First-principles data

| Crystal | Symmetry | System | Method | Remark | Result | experiment |
|---|---|---|---|---|---|---|
| Al2AsSb | Cm | neutral Sb vacancy defect (VSb) (site 1 of 2), 32-atom cell, chemical potentials of the pure elements | PBE | - | E_form 3.21 eV | - |
| HfZrN2 | Pmma | O replacing N (ON) (next to 4 Hf and 2 Zr), substituted fraction x = 1/16 | PBE | doubtful: it includes the strain energy of another functional's geometry | substitution energy -1.47 eV | - |
| FeB-type lanthanum monosilicide | - | - | SevenNet-l3i5 (machine-learned potential) | - | average volume per atom 25.6 Å^3/atom | volume = 25.16 Å³/atom (diffraction) |
| Mn2AlSb | P21 | (100) face, film 14.8 angstroms in thickness | MACE-MPA-0 (machine-learned potential) | - | γ_surf 0.82 J/m2 | - |
| KVH3 | Pm-3m | Cr substituting for V, 1 in 8 | PBEsol | - | M_tot per cell 1 μ_B; largest on-site spin moment 3.338 μ_B | - |
| Mg2Zn3S5 | R3m | (11-20) surface, 3.9 Å film | WC | doubtful: it includes the strain energy of another functional's geometry | γ_surf 0.52 J/m2 | - |
| VAsBr | P3m1 | sheet, 1 layer | LDA | - | net spin moment 0.33 μB per atom | - |
| hexagonal cadmium monosulfide | - | (10-10) face, film 10.7 angstroms in thickness | revPBE+D3(BJ) | doubtful: it includes the strain energy of another functional's geometry | γ_surf 0.61 J/m2 | - |
| ZrMoS4 | P-6m2 | - | r2SCAN+D3(BJ) | doubtful | electronic DOS in a window of about ±0.4 eV centered on the Fermi energy 0.158 states/eV per atom | - |
| TaTiMo10 | I4/mmm | - | WC | - | electronic DOS in a window of about ±0.4 eV centered on the Fermi energy 0.583 states/eV per atom | - |
| InGaTe2 | R-3m | Mg replacing In (MgIn), substituted fraction x = 1/7 | optB88-vdW | doubtful: it includes the strain energy of another functional's geometry | substitution energy -0.70 eV | - |
| In4GaAlSb6 | Pm | neutral In vacancy (site 4 of 4), 24-atom cell | r2SCAN | - | mean outward NN displacement Δr around the defect -0.245 Å; maximum change in position of a host atom 0.343 Å | - |